rhombohedral Na9Fe4VMo5O28 (space group R3m, rhombohedral) / r²SCAN+U / largest atomic moment 3.82 μB / magnetisation 0.00 T / lead of parallel spins over the best other order -210 meV per magnetic atom
monoclinic CsFeO2 (space group C2/c, monoclinic) / r²SCAN+U / largest atomic moment 3.63 μB / magnetisation 0.00 T / lead of parallel spins over the best other order -176 meV per magnetic atom; vs experiment: CsFeO2 (Pbca): ordered moment 3.9 μB (for Fe, neutron powder diffraction)
tetragonal AgFeGeO4 (space group I-4, tetragonal) / r²SCAN+U / largest atomic moment 3.80 μB / magnetisation 0.00 T / lead of parallel spins over the best other order -4 meV per magnetic atom
triclinic MgFeGeVO6 (space group P1, triclinic) / r²SCAN+U / largest atomic moment 3.39 μB / magnetisation 0.00 T / lead of parallel spins over the best other order -11 meV per magnetic atom
Li2V(PO4)F2 (space group Pnma) / r²SCAN+U (remark: the magnetic order is undecided) / largest atomic moment 1.52 μB / magnetisation 0.23 T / lead of parallel spins over the best other order 0.0 meV per magnetic atom
monoclinic Fr2BiCu3F11 (space group Cm, monoclinic) / r²SCAN+U (remark: the magnetic order is undecided) / largest atomic moment 0.81 μB / magnetisation 0.04 T / lead of parallel spins over the best other order -8 meV per magnetic atom
cubic UNb3 (space group Fm-3m, cubic) / DFT-r2SCAN / largest atomic moment 1.20 μB / magnetisation 0.00 T / size of the spin polarisation at Fermi level 0.00 % / lead of parallel spins over the best other order -35 meV per magnetic atom
rhombohedral Mo2CoAs3 (space group R-3c, rhombohedral) / r²SCAN+rVV10 / largest atomic moment 1.44 μB / magnetisation 0.00 T / size of the spin polarisation at Fermi level 0.00 % / lead of parallel spins over the best other order -87 meV per magnetic atom
Co2Te3 (space group C2/m) / r²SCAN+rVV10 / largest atomic moment 1.60 μB / magnetisation 0.00 T / size of the spin polarisation at Fermi level 0.00 % / lead of parallel spins over the best other order -19 meV per magnetic atom
cubic Fe3Sn (space group Pm-3m, cubic) / DFT-r2SCAN / largest atomic moment 2.81 μB / magnetisation 1.65 T / size of the spin polarisation at Fermi level 14 %; vs experiment: Fe3Sn (D0_19, P63/mmc): ordered moment 2.27 μB (for Fe, 77 K); Fe3Sn (P63/mmc): saturation magnetisation 1.48 T (300 K)
monoclinic Ca2NiAg (space group P2/m, monoclinic) / DFT-r2SCAN (remark: the magnetic order is undecided) / largest atomic moment 0.20 μB / magnetisation 0.02 T / size of the spin polarisation at Fermi level 21 % / lead of parallel spins over the best other order 0.0 meV per magnetic atom
Lu2NiO3(O2) (space group C2/m) / r²SCAN+U / largest atomic moment 1.65 μB / magnetisation 0.00 T / lead of parallel spins over the best other order -25 meV per magnetic atom
trigonal Lu6Mo2CrFe9 (space group P-3m1, trigonal) / DFT-r2SCAN / largest atomic moment 3.08 μB / magnetisation 0.13 T / size of the spin polarisation at Fermi level 8 %
orthorhombic TiW4Mn5 (space group Cmmm, orthorhombic) / DFT-r2SCAN / largest atomic moment 3.90 μB / magnetisation 0.00 T / size of the spin polarisation at Fermi level 0.00 %
Mn4IrPt2Ga (space group I-4m2) / DFT-r2SCAN / largest atomic moment 3.82 μB / magnetisation 0.00 T / size of the spin polarisation at Fermi level 0.00 % / lead of parallel spins over the best other order -172 meV per magnetic atom
monoclinic Ca2PdRhF8 (space group C2/m, monoclinic) / DFT-HSE06 / largest atomic moment 0.52 μB / magnetisation 0.00 T / lead of parallel spins over the best other order -99.2 meV per magnetic atom
VPd5 (space group I41/amd) / DFT-r2SCAN / largest atomic moment 1.56 μB / magnetisation 0.00 T / size of the spin polarisation at Fermi level 0.00 % / lead of parallel spins over the best other order -19 meV per magnetic atom
orthorhombic Sr3Cu2O4 (space group Cmcm, orthorhombic) / DFT-r2SCAN / largest atomic moment 0.47 μB / lead of parallel spins over the best other order -71 meV per magnetic atom
hexagonal CoRh (space group P63/mmc, hexagonal) / DFT-r2SCAN / largest atomic moment 2.20 μB / magnetisation 1.28 T / size of the spin polarisation at Fermi level 50 % / lead of parallel spins over the best other order 36.4 meV per magnetic atom
Cr2MnAs2 (space group P4/nmm) / r²SCAN+rVV10 (remark: the magnetic order is undecided) / largest atomic moment 3.88 μB / magnetisation 0.00 T / size of the spin polarisation at Fermi level 0.00 % / lead of parallel spins over the best other order -136.4 meV per magnetic atom
orthorhombic MnFeHfN3 (space group Imm2, orthorhombic) / DFT-r2SCAN (remark: the magnetic order is undecided) / largest atomic moment 3.30 μB / magnetisation 1.37 T / size of the spin polarisation at Fermi level 44 % / lead of parallel spins over the best other order 3 meV per magnetic atom
monoclinic YSnVS5 (space group P21, monoclinic) / r²SCAN+rVV10 / largest atomic moment 1.70 μB / magnetisation 0.00 T / lead of parallel spins over the best other order -7 meV per magnetic atom
triclinic Gd4MgMnCr2O12 (space group P-1, triclinic) / r²SCAN+U (remark: the magnetic order is undecided) / largest atomic moment 6.86 μB / magnetisation 0.16 T / lead of parallel spins over the best other order -13 meV per magnetic atom
orthorhombic FeP3N6 (space group Fdd2, orthorhombic) / r²SCAN+rVV10 / largest atomic moment 3.78 μB / magnetisation 0.00 T / lead of parallel spins over the best other order -23 meV per magnetic atom
tetragonal Cs3RuO2 (space group P42/mnm, tetragonal) / r²SCANh / largest atomic moment 0.54 μB / magnetisation 0.00 T / lead of parallel spins over the best other order -2 meV per magnetic atom
rhombohedral Sr2NiO4 (space group R32, rhombohedral) / r²SCAN+U / largest atomic moment 1.60 μB / magnetisation 0.00 T / size of the spin polarisation at Fermi level 100 % / lead of parallel spins over the best other order 12 meV per magnetic atom
orthorhombic Mg2FeScMo2O8 (space group Pmma, orthorhombic) / r²SCAN+U / largest atomic moment 3.75 μB / magnetisation 0.00 T / lead of parallel spins over the best other order -193 meV per magnetic atom
orthorhombic LaMoGa (space group Pmmn, orthorhombic) / DFT-r2SCAN / largest atomic moment 0.13 μB / magnetisation 0.01 T / size of the spin polarisation at Fermi level 21 %
tetragonal CaFe2As2 (space group I4/mmm, tetragonal) / DFT-r2SCAN / largest atomic moment 2.80 μB / magnetisation 0.00 T / size of the spin polarisation at Fermi level 0.00 % / lead of parallel spins over the best other order -140.5 meV per magnetic atom; vs experiment: ordered moment 0.8 μB (for Fe)
Ga2NbO5 (space group P-1) / DFT-r2SCAN / largest atomic moment 0.23 μB / magnetisation 0.02 T
triclinic BaCoGaN2 (space group P1, triclinic) / DFT-r2SCAN / largest atomic moment 1.56 μB / magnetisation 0.00 T / size of the spin polarisation at Fermi level 51 %
orthorhombic Mn4BeAlB4 (space group Immm, orthorhombic) / DFT-r2SCAN / largest atomic moment 2.47 μB / magnetisation 0.00 T / size of the spin polarisation at Fermi level 0.00 % / lead of parallel spins over the best other order -74.5 meV per magnetic atom